DFT-LDA predicts that K2Te (Fm-3m) has a lattice parameter along the a axis of 7.926 Å. Experiment gives it a = 8.152 Å (antifluorite).

revTPSS gives caesium triborate (P212121, No. 19) a lattice parameter along the a axis of 5.972 Å, a lattice constant b of 8.485 Å and a unit-cell parameter c of 10.036 Å. When CsB3O5 (P212121) is measured, a = 6.18, b = 8.48, c = 9.17 Å (diffraction, on the paper's own axes).

vdW-DF3-opt2 gives stage-1 rubidium graphite a lattice parameter along the a axis of 4.959 Å, a lattice constant b of 8.590 Å and a unit-cell parameter c of 22.398 Å. When it is measured, a = 4.94, c = 22.73 Å (KC8 type, on the paper's own axes).

r²SCANh gives cubic uranium(IV) oxide a lattice parameter along the a axis of 5.469 Å. Experimentally, UO2 (Fm-3m) has a = 5.47 Å (cubic).

PBE+D3 gives ZrIr (Pm-3m) a lattice parameter along the a axis of 3.272 Å. Measurements on it find a = 3.318 Å (B2).

DFT-LDA gives NaIn(TeO3)2 (Pbca) a lattice parameter along the a axis of 7.927 Å, a lattice constant b of 13.419 Å and a unit-cell parameter c of 10.626 Å. In the lab, it shows a = 8.265, b = 13.568, c = 10.673 Å (298 K, diffraction, on the paper's own axes).

PBE+D3 predicts that NaBaP3O9 (P212121, No. 19) has a lattice parameter along the a axis of 5.776 Å, a lattice constant b of 11.108 Å and a unit-cell parameter c of 12.320 Å. In experiments on it, a = 5.785, b = 11.055, c = 12.278 Å (diffraction, on the paper's own axes).

MS2 predicts that diphosphorus pentaselenide (P21/c, No. 14) has a lattice parameter along the a axis of 7.037 Å, a lattice constant b of 21.442 Å, a unit-cell parameter c of 5.962 Å and an angle between the a and c axes of 113.99 deg.